First-principles data

crystal, space group, case, functional, remark, result, measured
Bi5SbSeTe8, Cm, -, PBE+D3(BJ), -, mean spacing of neighbouring layers 10.04 Å, -
AgTlSe, Pnma, "(010) surface, 6.9 Å film", PBE0@PBE, -, calculated Eg 2.35 eV, -
BiSbSeTe2, P21/m, "freestanding sheet, number of layers: 1", r2SCAN+D3(BJ), -, IP 5.30 eV, -
Br4Ti, C2/c, -, HSE06, -, calculated Eg 2.75 eV, -
MoSeTe, P-6m2, "arsenic-for-selenium substitution (As_Se), site fraction 1/8", HSEsol, -, calculated HOMO-LUMO gap 0.000 eV, -
zinc-blende GaN, -, "(110) slab, 9.5 Å thick film", PBE0@PBE, -, calculated Eg 3.44 eV, "bulk GaN (zincblende, F-43m): band gap 3.3 eV (0 K, direct)"
AgO4Sr2, I4/mmm, "(001) slab, 6.2 Å thick film", vdW-DF, doubtful, electronic DOS in a window of about ±0.2 eV centered on the Fermi energy 0.311 states/eV per atom, -
C49 TiSi2, Cmcm, "(001) surface, 8.9 Å film", PBE, -, vacuum work function 4.50 eV, TiSi2 (Fddd): work function 4 eV
Cu2O3Sr, Pmmn, "(100) slab, 6.0 Å thick film", PBE, -, electron affinity 3.81 eV, -
CrFeO3, R-3, -, PBEsol, -, largest on-site spin moment 3.461 μB, -
Se4SnZr, P2/m, -, PET-OMat-S (machine-learned potential), doubtful: it includes the strain energy of another functional's geometry, E_f -0.78 eV atom⁻¹, -
Co2Fe5MnNiPt, Pm, -, PBEsol, doubtful, electronic DOS in a window of about ±0.4 eV centered on the Fermi energy 1.073 states/eV per atom; spin polarization near EF -23.82 %, -
TiTaNbC3, P3m1, "(11-20) surface, 6.2 Å film", PBE, -, electronic DOS in a window of about ±0.2 eV centered on the Fermi energy 0.458 states/eV per atom, -
As3Ga4P, Pmm2, "neutral arsenic vacancy (V_As) (site 2 of 2), relative to the pure elements, supercell of 32 atoms", PET-OMat-S (machine-learned potential), -, defect formation enthalpy ΔHf 2.92 eV, -
Al2O4Zn spinel, Fd-3m, -, SevenNet-0 (machine-learned potential), -, cell volume per atom 9.8 Å^3/atom, volume 9.44 Å³/atom (diffraction)
MgO3Zn2, Pmm2, "nitrogen-for-oxygen substitution (N_O) (site 4 of 4), site fraction 1/24", PBE, -, cell spin magnetic moment 1 μB; largest on-site spin moment 0.506 μB, -
Cs2F6Mn, Fm-3m, "neutral fluorine vacancy (V_F), relative to the pure elements, supercell of 36 atoms", PBEsol, -, defect formation enthalpy ΔHf 3.33 eV, -
InSb3Te6, Cm, "freestanding sheet, number of layers: 1", r2SCAN+D3(BJ), doubtful, IP 5.17 eV, -
AlCu2InO4, R-3m, "mercury-for-indium substitution (Hg_In), site fraction 1/4", AM05, doubtful: it includes the strain energy of another functional's geometry, ΔE_sub 3.35 eV, -
SSc, -, "thin film exposing the (110) face, ca. 11 Å thick, outermost scandium exchanged for lutetium", r²SCAN, -, vacuum work function 2.92 eV, -
HfNiPt5Si8V, Pm, -, SevenNet-l3i5 (machine-learned potential), -, cell volume per atom 15.1 Å^3/atom, -
SSeSn, P2/m, "freestanding sheet, 5 monolayers", optB88-vdW, -, electron affinity 5.60 eV, -
tolbachite (Cl2Cu), -, "freestanding sheet, number of layers: 1", PBE, -, electron affinity 6.37 eV, -
AgLi2Sn, Fm-3m, "neutral silver vacancy (V_Ag), supercell of 32 atoms", r²SCAN, -, electronic DOS in a window of about ±0.4 eV centered on the Fermi energy 0.308 states/eV per atom, -
Mg5O6Zn, Cmmm, -, PBEsol, -, length of lattice vector a 4.221 Å; b lattice parameter 12.67 Å; lattice constant c 4.221 Å, -
wurtzite ZnSe, P63mc, "(10-10) surface, 6.9 Å film", rev-vdW-DF2, -, calculated Eg 1.79 eV, "bulk ZnSe (wurtzite, P63mc): band gap 2.8 eV (0 K, direct)"
GeSiO4, Pmn21, "(100) surface, 4.2 Å film", SevenNet-l3i5 (machine-learned potential), -, surface energy per unit area 1.86 J/m2, -
Si4TiZr, Pmmn, "(010) slab, 7.2 Å thick film", LDA (VWN), doubtful, electronic DOS in a window of about ±0.2 eV centered on the Fermi energy 0.363 states/eV per atom, -
AsBiGaIn, R3m, -, HSE06+D3(BJ)-ATM, -, calculated Eg 0.00 eV, -
InGaAl4N6, Cm, "neutral Al vacancy (site 4 of 4), 36-atom cell", PBEsol, -, average outward relaxation of the first-neighbor shell around the defect 0.207 Å; largest displacement magnitude among host-lattice atoms 0.288 Å, -
GaSb, I-4m2, "(100) slab, 8.3 Å thick film", RPBE+D3, -, vacuum work function 4.26 eV, "GaSb (F-43m): work function 4 eV (single crystal, (100) face, p-type)"
C, R-3m, "freestanding sheet, 2 monolayers", rev-vdW-DF2, -, ⟨dNN⟩ 1.423 Å; geometric thickness (center to center of the outermost atoms) 3.491 Å; mean spacing of neighbouring layers 3.491 Å, -